A tin-on-indium substitution in β-indium monoselenide (1 out of 16) was studied in DFT-LDA (remark: doubtful: it includes the strain energy of another functional's geometry), where its substitution energy equals 1.13 eV.

trigonal SnGeSi(11-20) surface in P3m1, #156 (H-passivated thin film, t = 6.2 Å) was studied in DFT (PBEsol), where its calculated band gap equals 1.28 eV.

Within HSE06@PBE, alpha-quartz silica(0001) surface (10.9 Å thick) is found to have a calculated Eg (direct) of 5.642 eV. Experimentally, bulk SiO2 (P42/mnm) has an optical gap of 8.75 eV (single crystal, 290 K, optical absorption threshold).

The (010) surface of Ge3SSeTe in Cm (4.0 Å film) was studied in HSE06@PBE, where its E_vac − E_VBM equals 5.39 eV.

Within revTPSS, α-manganese(II) sulfate (remark: doubtful: it includes the strain energy of another functional's geometry) is found to have a formation enthalpy of -1.42 eV atom⁻¹. When it is measured, the formation enthalpy is -1065.2 kJ/mol, or -1.84 eV/atom (orthorhombic).

Within PBE0@PBE, monoclinic Li3GaAl2O6(100) surface in C2/m, #12 (13.0 Å thick) is found to have a calculated Eg (direct) of 4.906 eV.

Within DFT (r2SCAN), a germanium-on-boron substitution in a sheet of boron phosphide (BP) (1 out of 16) (remark: doubtful: it includes the strain energy of another functional's geometry) is found to have a substitution energy of 1.97 eV.

rhombohedral Al2PAs(11-20) surface in R3m, #160 (3.9 Å thick) was studied in DFT (PBEsol), where its surface energy σ equals 0.72 J/m2.